Simulation summary

Stillinger-Weber (force field) gives Hg8S7Se (P3m1) an atomic volume of 25.5 A^3/atom. EAM (force field) gives Fe3PtNi4 (P4/mmm, No. 123) (+0.5% axial strain in the [001] direction) an atomic volume of 11.3 A^3/atom. GGA-PBEsol gives RuCo3Si8 (R-3m, No. 166) (pressure: 2 GPa) an atomic volume of 12.9 A^3/atom. GGA-PBE gives AlGa3Sb4 (P-43m) (+2.4% uniaxial strain along [111], other dimensions held) a nearest-neighbor distance averaged over all atoms of 2.707 Å, a minimum first-shell distance around Sb of 2.707 Å and a maximum first-shell Sb–neighbour separation r_max of 2.736 Å. Measurements on GaSe (P-6m2) find a bulk modulus of 34 GPa (give or take 2, by compression). PET-MAD-S 1.6+D3(BJ) (machine-learned potential) gives 2H epsilon-gallium selenide a compression modulus of 32 GPa. LDA predicts that HfNbV2O8 (C2/m, No. 12) (moments aligned ferromagnetically) has an atomic volume of 10.7 A^3/atom. GGA-PBE gives Pt2Si (diplatinum silicide) (I4/mmm, No. 139) (ε_biax = +2.4% in the (110) plane) an ε_⊥ (normal to the (110) plane) of -1.246 %. r²SCAN predicts that Ti2Si3C5 (R3m, No. 160) (ε_biax = -1.2% in the (0001) plane) has an a of 3.132 Å, a c of 39.62 Å, a density of 3.553 g cm⁻³, a nearest-neighbor distance averaged over all atoms of 1.915 Å, a minimum first-shell distance around C of 1.862 Å and a maximum first-shell C–neighbour separation r_max of 2.093 Å. MACE-MPA-0 (machine-learned potential) predicts that In4PAs2Sb (Pmm2, No. 25) has a Debye temperature from elastic wave velocities of 211.0 K. revPBE+D3 gives Sn3GeO8 (Pmmm, No. 47) (under +2.25% shear between [001] and [010]) an electron effective mass of 0.23 mₑ. GGA-PBEsol gives Co3Sn2 (R-3m, No. 166) an atomic volume of 14.7 A^3/atom. GW (G0W0 from PBE) gives Al3PAsSb (Cm, No. 8) (ε_biax = +3% in the (001) plane) a computed energy gap of 1.57 eV. As measured, SrNbO3 (Pnma) has a volume of 13.07 Å³/atom (diffraction). GGA-PBE predicts that cubic perovskite SrNbO3 (Pm-3m) has an atomic volume of 13.4 A^3/atom. GGA-PBEsol predicts that PtOTe (P3m1, No. 156) (remark: doubtful) has a N(E) within ~0.2 eV of E_F of 0.102 states/eV per atom. r²SCAN gives Cs2NaLaCl6 (cesium sodium lanthanum chloride) (P4/mmm, No. 123) (pressure: 2 GPa) (remark: doubtful) a m_h* (harmonic average over directions) of 4.317 mₑ. r²SCAN predicts that Zn2SSe (P3m1, No. 156) (+1% axial strain in the [11-20] direction) has a computed energy gap of 1.90 eV. GGA-PBEsol predicts that In3GaN4 (Pmmm) (at 3 GPa) has an atomic volume of 14.1 A^3/atom. SevenNet-l3i5 (machine-learned potential) predicts that Ti3Ta3Al2C4 (P3m1, No. 156) has a compression modulus of 184 GPa. r²SCAN gives InGa5N6 (P3m1, No. 156) an a of 3.244 Å, a c of 15.94 Å, a density of 6.260 g cm⁻³, a nearest-neighbor distance averaged over all atoms of 1.961 Å, a minimum first-shell distance around In of 2.075 Å and a maximum first-shell In–neighbour separation r_max of 2.180 Å. PBE+U gives TiRuO3 (R3c) an atomic volume of 10.6 A^3/atom. r²SCAN gives GaAlN2 (P-6m2, No. 187) an E_form of -0.92 eV atom⁻¹. LDA predicts that SnPbSi6 (R3m, No. 160) (at the lattice parameters of SnGeSi6) has a N(E) within ~0.2 eV of E_F of 0.074 states/eV per atom. GGA-PBE predicts that Co11GeSi4 (Pm-3m, No. 221) has an a of 5.601 Å. GGA-PBE predicts that Ga2B2N3P (P-6m2, No. 187) has a computed energy gap of 0.00 eV. PET-MAD-S 1.6 (machine-learned potential) gives In2PSb (P3m1, No. 156) a C44 of 19.41 GPa, a ν_H of 0.302, an empirically predicted hardness H_V of 3.539 GPa, a speed of sound (longitudinal, polycrystalline) of 3.962 km s⁻¹, a transverse elastic wave velocity in the polycrystal of 2.109 km s⁻¹ and a Debye temperature from elastic wave velocities of 225.4 K. vdW-DF-cx predicts that GeSiC2 (P-6m2) (+1% uniaxial strain along [0001]) has a m_h* (harmonic average over directions) of 0.473 mₑ. GGA-PBE gives Hf4ZrTa5Si6 (P3, No. 143) (remark: doubtful: it includes the strain energy of another functional's geometry) an E_form of -0.59 eV atom⁻¹. PET-OMat-S (machine-learned potential) predicts that MnCrO3 (R3) (remark: without LO-TO splitting) has a highest optical phonon frequency at Γ of 567 cm⁻¹. GGA-PBEsol gives IrNiSi2 (Pmn21) (+2.25% shear strain between [100] and [001]) a computed energy gap of 0.00 eV. PBEsol+D3(BJ) predicts that InAlN2 (I-42d, No. 122) (remark: doubtful: it includes the strain energy of another functional's geometry) has a ΔE (vs. Cm phase) of -66.72 meV per atom. SCAN predicts that SnBr2 (P42/mnm) has an atomic volume of 36.2 A^3/atom. GGA-PBE gives TiTaCAl (R3m, No. 160) (+3% axial strain in the [11-20] direction) an atomic volume of 14.5 A^3/atom.